Calculated properties

AlMo3W3Ta (No. 146)
functional: HSE06
computed band gap: 0.00 eV

SnCu2Y2 (No. 10)
functional: HISS
computed band gap: 0.00 eV

Y4AsBiSb2 (No. 65), -2.4% biaxial strain in the (001) plane
functional: r2SCAN
density of states within about 0.2 eV of the Fermi level: 0.119 states/eV per atom
energy relative to the unstrained cell: 14.66 meV/atom
mean in-plane stress, positive in tension: -3.465 GPa

arsenic sulfoiodide (No. 11)
functional: HSE06+D3
remark: without LO-TO splitting
highest zone-center phonon: 371 cm⁻¹

Ti2Ag4Ni2B (I4/mmm)
functional: HISS
magnetic moment: 0.47 μB per atom

PbGe7 (No. 115)
functional: r2SCAN
density of states within about 0.2 eV of the Fermi level: 0.041 states/eV per atom

rock-salt ScS (Fm-3m), -1.5% uniaxial strain along [001]
functional: HSE06
computed band gap: 0.00 eV
experimental value: unstrained ScS (Fm-3m): band gap = 0 eV (metallic, no gap)

In2Sc6CN (No. 225)
functional: WC
density of states within about 0.4 eV of the Fermi level: 0.358 states/eV per atom

Mo5Ta4W3 (No. 44)
functional: r2SCAN
density of states within about 0.4 eV of the Fermi level: 0.489 states/eV per atom
highest zone-centre vibration of the computed cell: 238.6 cm⁻¹
energy of mixing from WMo3 and WTa3 in the Fm-3m structure: -103.1 meV/atom

LuY3Ba4O10 (No. 8), -2% biaxial strain in the (010) plane
functional: PBEsol
energy relative to the unstrained cell: 7.154 meV/atom
mean in-plane stress, positive in tension: -3.248 GPa

AlInMgSe4 (No. 82)
functional: r2SCAN
volume: 27.5 Å³ per atom

Ga2Ag3Sr (No. 191)
functional: PET-OMAD-S (machine-learned potential)
remark: without LO-TO splitting
highest zone-center phonon: 191 cm⁻¹